First-principles data

We ran DFT (r2SCAN) on AgAlSSe (space group #160) and found that its calculated density is 4.356 g/cm3, its average nearest-neighbor distance is 2.317 angstrom, its a-axis lattice constant is 4.024 angstrom, its c lattice constant is 20.05 angstrom and its ⟨dNN⟩ (Al site, 4-fold coordination) is 2.430 angstrom. We ran DFT (r2SCAN) on Sc₂Ga₂AlN₅ (space group #12) and found that its calculated density is 5.369 g/cm3, its average nearest-neighbor distance is 2.066 angstrom, its a-axis lattice constant is 10.12 angstrom, its cell parameter along the b axis is 3.083 angstrom, its c lattice constant is 7.488 angstrom and its lattice angle β of the conventional cell is 120.3 deg. We ran rVV10 on Sn5Cd3O8 (space group P4mm) and found that its calculated density is 5.421 g/cm3, its average nearest-neighbor distance is 2.236 angstrom, its a-axis lattice constant is 4.021 angstrom, its c lattice constant is 20.05 angstrom and its ⟨dNN⟩ (Cd site, 2-fold coordination) is 2.297 angstrom. We ran DFT (PBE) on rock-salt strontium sulphide and found that its calculated density is 3.567 g/cm3, its average nearest-neighbor distance is 3.031 angstrom, its a-axis lattice constant is 6.063 angstrom and its ⟨dNN⟩ (Sr site, 6-fold coordination) is 3.031 angstrom. As measured, it has a density of 3.643 g/cm³ and a = 6.019 Å. When ZnC2Se2 (space group Pc) is calculated with DFT (PBEsol), the calculated density is 5.438 g/cm3, the average nearest-neighbor distance is 1.814 angstrom, the a-axis lattice constant is 5.253 angstrom, the cell parameter along the b axis is 4.405 angstrom, the c lattice constant is 6.842 angstrom and the lattice angle β of the conventional cell is 107.4 deg. We ran DFT (PBE) on ZrPt (space group #221) and found that its calculated density is 12.63 g/cm3, its average nearest-neighbor distance is 2.902 angstrom, its a-axis lattice constant is 3.351 angstrom and its ⟨dNN⟩ (Zr site, 8-fold coordination) is 2.902 angstrom. As measured, ZrPt (Pm-3m) has a = 3.31 Å (diffraction). We ran DFT (PBEsol) on ordered GaSb₀.₇₅P₀.₂₅ (space group #215) ((001) in-plane biaxial strain of -0.5%) and found that its calculated density is 5.394 g/cm3, its average nearest-neighbor distance is 2.494 angstrom, its minimum first-shell coordination distance d_min of P is 2.420 angstrom, its longest center-to-vertex distance in the P coordination polyhedron is 2.420 angstrom and its lattice strain Δd/d0 of the (001) planes is 0.366 %. We ran DFT (PBE) on ZnHfO3 (space group R3c) and found that its calculated density is 8.176 g/cm3, its average nearest-neighbor distance is 2.018 angstrom, its a-axis lattice constant is 5.329 angstrom, its c lattice constant is 14.46 angstrom and its ⟨dNN⟩ (Hf site, 6-fold coordination) is 2.098 angstrom. When AlNbMo2 (space group Fm-3m) is calculated with DFT (PBE), the calculated density is 8.046 g/cm3, the average nearest-neighbor distance is 2.754 angstrom, the a-axis lattice constant is 6.361 angstrom and the ⟨dNN⟩ (Al site, 8-fold coordination) is 2.754 angstrom. When ordered Nb₀.₂₅Ta₀.₇₅O₂ (space group #123) is calculated with DFT (PBE), the calculated density is 10.09 g/cm3, the average nearest-neighbor distance is 2.122 angstrom, the a-axis lattice constant is 3.540 angstrom, the c lattice constant is 10.03 angstrom and the ⟨dNN⟩ (Nb site, 8-fold coordination) is 2.224 angstrom. When La₂MgTl (space group #225) is calculated with DFT (PBEsol), the calculated density is 7.053 g/cm3, the average nearest-neighbor distance is 3.383 angstrom, the a-axis lattice constant is 7.814 angstrom and the ⟨dNN⟩ (La site, 8-fold coordination) is 3.383 angstrom. When SnTi2SiO8 (space group Cmm2) is calculated with DFT (PBEsol), the calculated density is 5.063 g/cm3, the average nearest-neighbor distance is 1.869 angstrom, the a-axis lattice constant is 6.407 angstrom, the cell parameter along the b axis is 6.408 angstrom, the c lattice constant is 5.919 angstrom and the ⟨dNN⟩ (Ti site, 6-fold coordination) is 1.960 angstrom. We ran DFT (PBE) on silicon and found that its calculated density is 2.273 g/cm3, its average nearest-neighbor distance is 2.371 angstrom, its a-axis lattice constant is 5.475 angstrom and its minimum distance from Si to any other atom is 2.371 angstrom. Experiment gives it a density of 2.33 g/cm³ (diamond type) and a = 5.43 Å (face-centred cubic). When InGeSbTe4 (space group I-4m2) is calculated with DFT (PBEsol), the calculated density is 6.458 g/cm3, the average nearest-neighbor distance is 2.953 angstrom, the a-axis lattice constant is 5.986 angstrom, the c lattice constant is 11.76 angstrom and the ⟨dNN⟩ (In site, 6-fold coordination) is 2.988 angstrom. As measured, InGeSbTe4 (trigonal) has a density of 6.4722 g/cm³ (X-ray density from lattice parameters). We ran DFT (PBE) on AlPb₂NbO₆ (space group #25) and found that its calculated density is 8.259 g/cm3, its average nearest-neighbor distance is 2.040 angstrom, its a-axis lattice constant is 3.957 angstrom, its cell parameter along the b axis is 7.883 angstrom, its c lattice constant is 4.062 angstrom and its ⟨dNN⟩ (Al site, 5-fold coordination) is 1.960 angstrom. We ran DFT (PBEsol) on Zn3TeO6 (space group R3) and found that its calculated density is 6.463 g/cm3, its average nearest-neighbor distance is 1.969 angstrom, its a-axis lattice constant is 5.204 angstrom, its c lattice constant is 13.79 angstrom and its ⟨dNN⟩ (Zn site, 6-fold coordination) is 2.134 angstrom. When Ta₂Ag (space group #65) is calculated with DFT (r2SCAN), the calculated density is 14.75 g/cm3, the average nearest-neighbor distance is 2.773 angstrom, the a-axis lattice constant is 4.400 angstrom, the cell parameter along the b axis is 10.66 angstrom, the c lattice constant is 4.510 angstrom and the mean distance between the Ta site and its first-shell neighbors is 2.968 angstrom. When Pb₃HgSTe₃ (space group #156) is calculated with DFT (PBEsol), the calculated density is 6.955 g/cm3, the average nearest-neighbor distance is 2.972 angstrom, the a-axis lattice constant is 5.206 angstrom, the c lattice constant is 12.58 angstrom and the mean distance between the Pb site and its first-shell neighbors is 3.021 angstrom. When SnPtS₂Se₂ (space group #10) is calculated with PBE+D3(BJ), the calculated density is 6.883 g/cm3, the average nearest-neighbor distance is 2.480 angstrom, the a-axis lattice constant is 5.412 angstrom, the cell parameter along the b axis is 3.733 angstrom, the c lattice constant is 6.400 angstrom and the lattice angle β of the conventional cell is 91.08 deg. When ScCu₂AlO₄ (space group #164) is calculated with DFT (PBEsol), the calculated density is 4.842 g/cm3, the average nearest-neighbor distance is 1.878 angstrom, the a-axis lattice constant is 3.028 angstrom, the c lattice constant is 11.36 angstrom and the ⟨dNN⟩ (Al site, 6-fold coordination) is 1.973 angstrom. We ran PBE+D3(BJ) on Na2CuClBr2 (space group P3m1) and found that its calculated density is 3.860 g/cm3, its average nearest-neighbor distance is 2.742 angstrom, its a-axis lattice constant is 3.967 angstrom, its c lattice constant is 9.621 angstrom and its mean distance between the Na site and its first-shell neighbors is 2.854 angstrom. When L10 CoNi is calculated with DFT (PBEsol), the calculated density is 9.426 g/cm3 and the average nearest-neighbor distance is 2.423 angstrom. We ran DFT (LDA) on CoVSe₄ (space group #65) and found that its calculated density is 6.498 g/cm3, its average nearest-neighbor distance is 2.333 angstrom, its a-axis lattice constant is 7.840 angstrom, its cell parameter along the b axis is 8.012 angstrom, its c lattice constant is 3.464 angstrom and its ⟨dNN⟩ (Se site, 3-fold coordination) is 2.360 angstrom. We ran DFT (PBEsol) on La₂VMnS₆ (space group #225) (remark: not the ground state) and found that its calculated density is 4.989 g/cm3, its average nearest-neighbor distance is 2.471 angstrom, its a-axis lattice constant is 9.153 angstrom and its ⟨dNN⟩ (V site, 6-fold coordination) is 2.299 angstrom.